Calculations on half-Heusler TaFeSb (+3% uniaxial strain along [110]) with CHGNet 0.3.0 (machine-learned potential) yield an average volume per atom of 18 A^3/atom.
Experiment gives unstrained NbNi3 (Pmmn) a volume of 12.32 Å³/atom (diffraction). Calculations on NbNi3 (space group Pmmn) (+1.2% biaxial strain in the (010) plane) with DFT (r2SCAN) yield an average volume per atom of 12 A^3/atom.